{"formula": "GaB4As3PSb", "sg": "P1, #1", "xc": "HSE", "calculated band gap [eV]": 1.52}
{"formula": "3R-MoS2", "case": "strained +3.6% in shear between [1-100] and [0001]", "xc": "RS-DDH", "calculated band gap [eV]": 1.43}
{"formula": "Co2AlSi", "sg": "P4/mmm, #123", "xc": "HSE12s", "calculated band gap [eV]": 0.00}
{"formula": "Mo7Ir", "sg": "Pm-3, #200", "xc": "HSE", "calculated band gap [eV]": 0.00}
{"formula": "Au2AgZn", "sg": "C2/m, #12", "xc": "HSE", "calculated band gap [eV]": 0.00}
{"formula": "ordered In0.6Al0.4N", "sg": "Imm2, #44", "xc": "LDA", "calculated band gap [eV]": 0.76, "lab value": "In0.6Al0.4N (alloy, P63mc): optical gap = 2.3 eV (film, 298 K, apparent gap, high residual carrier concentration, optical transmittance)"}
{"formula": "Ti4CuGaC2", "sg": "P-6m2, #187", "xc": "HSE", "calculated band gap [eV]": 0.00}
{"formula": "AgHg2AlO4", "sg": "I-42m, #121", "xc": "rVV10", "calculated band gap [eV]": 0.00}
{"formula": "ordered AlP0.5As0.5", "sg": "P-4m2, #115", "xc": "PBE0-1/3", "calculated band gap [eV]": 3.04}
{"formula": "CaScSb", "sg": "P4/nmm", "xc": "OFR2", "calculated band gap [eV]": 0.00}
{"formula": "α-BeO", "xc": "PBE0-1/3", "calculated band gap [eV]": 11.22, "lab value": "band gap = 10.6 eV (wurtzite)"}
{"formula": "CdGaAlSSe3", "sg": "P1", "case": "+2% biaxial strain in the (001) plane, other dimensions held", "xc": "HSE12", "calculated band gap [eV]": 3.12}
{"formula": "SrSc2Te4", "sg": "P2/m", "xc": "HSE", "calculated band gap [eV]": 0.96}
{"formula": "TlInSeCl6", "sg": "I-4", "xc": "SCAN", "calculated band gap [eV]": 2.43}
{"formula": "LuTiN2", "sg": "R-3m, #166", "xc": "HSE03", "calculated band gap [eV]": 0.00}
{"formula": "MnP-type PtSi", "xc": "vdW-DF-C09", "calculated band gap [eV]": 0.00, "lab value": "band gap = 0 eV (B31, a metal, no gap)"}
{"formula": "BaIn2S2Se2", "sg": "Cccm, #66", "xc": "HSE", "calculated band gap [eV]": 3.01}
{"formula": "Pt5In", "sg": "P-62m", "case": "+1.6% biaxial strain in the (0001) plane", "xc": "HSE", "calculated band gap [eV]": 0.00}
{"formula": "Ga2Al2BP5", "sg": "R3m, #160", "case": "(10-10) in-plane biaxial strain of +1%", "xc": "GGA-PBEsol", "calculated band gap [eV]": 0.75}
{"formula": "CdZn5Te6", "sg": "Pmm2", "xc": "HSE", "calculated band gap [eV]": 2.06}
{"formula": "CsLiGeF6", "sg": "P312, #149", "case": "using the RbLiGeF6 cell parameters", "xc": "HSE", "calculated band gap [eV]": 8.54}
{"formula": "Cu2ZnSiS2Se2", "sg": "Fmm2, #42", "case": "external pressure of 6 GPa", "xc": "HSE", "calculated band gap [eV]": 2.25}
{"formula": "B19 TiAu", "sg": "Pmma, #51", "xc": "r²SCAN", "calculated band gap [eV]": 0.00}
{"formula": "ordered Zn2AsI0.5Br0.5", "sg": "I-4, #82", "case": "(100) in-plane biaxial strain of -1.6%", "xc": "GW (G0W0@HSE06)", "calculated band gap [eV]": 2.62}
{"formula": "CaAsH", "sg": "P21/m", "case": "on the lattice of SrAsH", "xc": "HSE", "calculated band gap [eV]": 1.49}
{"formula": "Pt2Cl5F3", "sg": "Cm, #8", "xc": "GW (G0W0@r2SCAN)", "calculated band gap [eV]": 2.23}
{"formula": "ordered CdS0.25Se0.5Te0.25", "sg": "I-42m, #121", "xc": "HISS", "calculated band gap [eV]": 1.89}
{"formula": "Au3In", "sg": "I4/mmm, #139", "xc": "WC", "calculated band gap [eV]": 0.00}
{"formula": "Lu2AsBi", "sg": "R-3m, #166", "case": "(0001) in-plane biaxial strain of +1.2%", "xc": "r2SCAN+SOC", "calculated band gap [eV]": 0.00}
{"formula": "NbW2Mo9", "sg": "Immm, #71", "case": "(010) in-plane biaxial strain of -1.5%", "xc": "HISS", "calculated band gap [eV]": 0.00}
{"formula": "TiSi3O8", "sg": "C2/m", "xc": "HSE", "calculated band gap [eV]": 3.59}
{"formula": "MoN2", "sg": "P-6m2", "case": "-2% biaxial strain in the (0001) plane", "xc": "HSE", "calculated band gap [eV]": 1.58}